| formula | symmetry | system | method | remark | result | measured |
|---|---|---|---|---|---|---|
| Ga₃InSb₂As₂ | Pm | - | MACE-MPA-0+D3(BJ) (machine-learned potential) | - | longitudinal sound speed in the polycrystalline material 4.031 km/s; transverse wave speed c_T in a polycrystalline solid 2.177 km/s; Debye temperature derived from elastic moduli 240.6 K | - |
| Sr2AuP | Fm-3m | - | DFT-LDA | - | E_f -0.94 eV atom⁻¹ | - |
| MgTe (magnesium telluride) | P4₂/mnm | - | GGA-PBEsol | - | ε_s 7.7 | MgTe (β, wurtzite, P63mc): static permittivity = 6.1 |
| MgZnZrTiN4 | P2/m | - | r²SCAN | - | mean atomic volume 10.6 Å³/atom | - |
| ZnAl6SnN8 | P-42m | - | rVV10 | - | calculated bandgap 1.94 eV | - |
| LaPtI | P-3m1 | +2.25% biaxial strain in the (0001) plane | rev-vdW-DF2 | - | strain energy 7.441 meV per atom; avg. in-plane stress (+ = tension) 1.686 GPa | - |
| Al₃AgSc₃Ge₂ | P-62m | - | DFT-LDA | - | mean atomic volume 17.0 Å³/atom | - |
| PbLaSOCl | Pm | - | r2SCAN+rVV10 | - | calculated bandgap 2.63 eV | - |
| AuBa | P6₃/mmc | - | r²SCAN | - | D(E) averaged from about 0.2 eV below to about 0.2 eV above E_F 0.632 states/eV per atom; Fermi velocity averaged over the Fermi surface 4.858 10⁵ m/s; isotropically averaged Drude plasma energy 3.827 eV; unscreened plasma energy in the basal plane 2.772 eV; c-axis Drude plasma frequency 5.344 eV; ρ × λ (directional average) 20.45 10⁻¹⁶ Ω m² | - |
| ZrSrN₂ | R-3m | +1.2% (0001) biaxial strain | MACE-MPA-0 (machine-learned potential) | - | strain energy 4.545 meV per atom; avg. in-plane stress (+ = tension) 4.021 GPa | - |
| Pb₅SSe₂Te₂ | R3m | - | GGA-PBEsol | - | minimum optical phonon frequency ω_min at the Γ point (imaginary modes negative) 30.14 cm-1; average κ_L at 300 K 1.110 W/(m K); κ_lat ⊥ c at 300 K 1.088 W/(m K); c-axis κ_lat at 300 K 1.153 W/(m K); Tr(κ_L)/3 at 300 K with zero isotopic mass variance 1.111 W/(m K) | - |
| Al₅AsSb₄ | Imm2 | - | GGA-PBEsol | doubtful | orientationally averaged electronic relative permittivity ε_r,∞ 11.62; average κ_L at 300 K 24.84 W/(m K); Tr(κ_L)/3 at 300 K with zero isotopic mass variance 25.18 W/(m K); directionally averaged long-wavelength refractive index 3.409 | - |
| BiCdRbI₆ | P312 | under 4.5 GPa pressure | DFT-LDA | - | calculated bandgap 2.24 eV | - |
| SnCuNb₂ | P4/mmm | - | GGA-PBEsol | - | D(E) averaged from about 0.2 eV below to about 0.2 eV above E_F 0.425 states/eV per atom; G_Hill 40.76 GPa; Young's modulus E in the Hill approximation 113.0 GPa; elastic stiffness coefficient c11 191.2 GPa; elastic stiffness coefficient c12 189.5 GPa; elastic stiffness coefficient c13 120.0 GPa | - |
| BaSi2 | P4332 | -2% biaxial strain in the (111) plane | SG4 | - | mean atomic volume 23.7 Å³/atom | unstrained BaSi2 (P-3m1): volume = 25.20 Å³/atom (diffraction) |
| NaK₂P | F-43m | - | DFT-LDA | - | mean atomic volume 24.9 Å³/atom | - |
| MoHfS₄ | Pm | - | r2SCAN+D3(BJ) | - | minimum optical phonon frequency ω_min at the Γ point (imaginary modes negative) 99.22 cm-1 | - |
| K₃SbTe₄ | I-43m | - | mBJ | - | calculated bandgap 0.93 eV | - |
| D022 vanadium trialuminide | I4/mmm | +0.5% (110) biaxial strain | MACE-MPA-0 (machine-learned potential) | - | strain energy 0.719 meV per atom; avg. in-plane stress (+ = tension) 1.596 GPa | - |
| CdBeGeTe₄ | I-4 | - | PET-MAD-S 1.6 (machine-learned potential) | - | minimum optical phonon frequency ω_min at the Γ point (imaginary modes negative) 53.59 cm-1 | - |
| AlIr₂ZrY | F222 | - | r²SCAN | - | mean atomic volume 19.9 Å³/atom | - |
| Ca₆Si₂O | Fm-3m | - | HSE | without LO-TO splitting | highest phonon wavenumber at q = 0 (without LO–TO splitting) 365 cm-1 | - |
| Al₂AgRu₃Ti₂ | P4/mmm | - | HSE | - | D(E) averaged from about 0.2 eV below to about 0.2 eV above E_F 0.120 states/eV per atom | - |
| InY₇O₁₂ | Pm | - | r²SCAN | - | minimum optical phonon frequency ω_min at the Γ point (imaginary modes negative) -69.02 cm-1; orientationally averaged electronic relative permittivity ε_r,∞ 4.489; directionally averaged long-wavelength refractive index 2.119 | - |